ZrCu2In in Fm-3m, (110) surface, 9.0 Å film
functional: HSE06
calculated bandgap energy: 0.00 eV

monoclinic InAlAsSb in Pm, P dopant on a Sb site (next to 1 Al and 3 In), 1 in 6
functional: r²SCAN
length of lattice vector a: 7.439 Å
unit-cell parameter b: 4.301 Å
lattice parameter c: 10.51 Å
⟨d_NN⟩ (dopant site, 4-fold coordination): 2.534 Å
change in cell volume per atom: -2.705 %

orthorhombic MoPd2Ge3 in Pmc2_1, (110)-oriented surface, 10.0 Å film
functional: r2SCAN+SOC
work function: 4.71 eV

trigonal Hf3ZrSe7Te in P3m1, neutral Se vacancy (site 5 of 7), 36-atom cell
functional: r2SCAN+D3(BJ)
avg. 1NN radial relaxation around the defect (+ outward, − inward): 0.342 Å
maximum host-atom displacement: 0.366 Å

monoclinic In6GaPAs6 in Cm, Si dopant on an As site (site 2 of 6), 1 in 18
functional: PBEsol
calculated gap between the highest occupied and lowest unoccupied levels: 0.000 eV

orthorhombic Ta3Cr2Mn in Cmmm
functional: mBEEF
N(E) within ~0.4 eV of E_F: 0.822 states/eV per atom

monoclinic Mg6Cd15Sb2Te19 in Cm, close pair
functional: r2SCAN+D3(BJ)
remark: doubtful: it includes the strain energy of another functional's geometry
pair interaction energy (negative = attractive): -0.554 eV

orthorhombic Ca3SiO in Imma, Zr dopant on a Ca site (10-fold site), 1 in 18
functional: r²SCAN
remark: doubtful: the moment doesn't fit the electron count, so bands are partly filled on this k-mesh
total spin moment per cell: 1.109 μ_B
maximum atom-resolved spin moment: 0.434 μ_B

tetragonal Pd12Zn3Bi in P4/mmm, neutral antisite Bi on the Pd sublattice (site 3 of 5), 32-atom cell
functional: r2SCAN+SOC
N(E) within ~0.4 eV of E_F: 0.600 states/eV per atom

cubic lithium magnesium nitride in F-43m, Pb dopant on a Li site, 1 in 16
functional: MS2
remark: doubtful: the moment doesn't fit the electron count, so bands are partly filled on this k-mesh
calculated maximum bandgap in the neighbourhood of the Fermi energy: 0.861 eV
calculated gap between the highest occupied and lowest unoccupied levels: 0.000 eV
experiment: undoped LiMgN (alloy, Fm-3m): band gap 3.3 eV

tetragonal dichromium boride in I4/mcm, (101)-oriented surface, 11.4 Å film
functional: LDA
remark: doubtful: it includes the strain energy of another functional's geometry
E_surf: 3.98 J m-2

hexagonal CaZnPH in P6_3mc, (11-20)-oriented surface, 9.9 Å film
functional: r2SCAN+rVV10
E_surf: 0.95 J m-2